DD-r2SCANH predicts that ordered ZnSe0.125Te0.875 (P3m1) (-2% isotropic strain within the (10-10) plane) has a calculated minimum direct energy gap of 1.860 eV.
HSE06 gives D022 HfAl3 (remark: without LO-TO splitting) a highest-frequency Γ mode without LO–TO splitting of 333 cm^-1.
rVV10 gives Cu2SiO3 (Cmc21) (remark: doubtful) a lattice parameter a of 9.369 angstrom.
LDA gives K2NaAs (F-43m) a formation energy per atom of -0.38 eV per atom.
r2SCAN predicts that HfV2Al3In (Fmm2) has an average distance between Al and its 9 nearest neighbours of 2.721 angstrom.
PBEsol predicts that hexagonal InGaO3 (P63/mmc) (at 3 GPa) has an average volume per atom of 11.4 Å3/atom. Experimentally, InGaO3 (P63/mmc) at ambient pressure has a volume of 11.42 Å³/atom (diffraction).
PBEsol gives In4Ga3AlAs8 (P-4m2) (remark: doubtful: the gap is so narrow that the bands may be crossed or inverted) a calculated minimum direct energy gap of 0.023 eV.
vdW-DF-cx gives As4Se3 (R-3m) (remark: without LO-TO splitting) a highest-frequency Γ mode without LO–TO splitting of 262 cm^-1.